Calculated properties

crystal	space group	experiment	functional	result
AgZnGaSe3	I-42d, #122	-	HSE06	calculated minimum direct energy gap 1.49 eV; calculated band-gap energy (incl. SOC) 1.42 eV; ρ 5.44 g cm⁻³; ΔE vs. competing phases 15 meV/atom
LaBiS3	Pnma, #62	-	HSE06	calculated minimum direct energy gap 2.28 eV; calculated band-gap energy (incl. SOC) 1.70 eV
NbBO4	I-4, #82	-	HSE06	calculated minimum direct energy gap 6.21 eV
ilmenite CdTiO3	-	CdTiO3 (R-3): band gap = 4.0 eV (film, 151.04 nm, UV-Vis transmission)	HSE06	calculated minimum direct energy gap 4.76 eV
cubic Sr2Si	-	-	HSE06	calculated minimum direct energy gap 0.77 eV; calculated band-gap energy (incl. SOC) 0.74 eV
NaNi3O5	P2_1/m, #11	-	r2SCAN	calculated minimum direct energy gap 0.34 eV
ZrSnO4	Cmmm, #65	-	r2SCAN0	calculated minimum direct energy gap 5.24 eV; ρ 6.19 g cm⁻³; ΔE vs. competing phases 43 meV/atom
AgMg2AlTe4	I-42m, #121	-	HSEsol	calculated minimum direct energy gap 2.63 eV; calculated band-gap energy (incl. SOC) 2.39 eV; ρ 4.58 g cm⁻³; ΔE vs. competing phases 5 meV/atom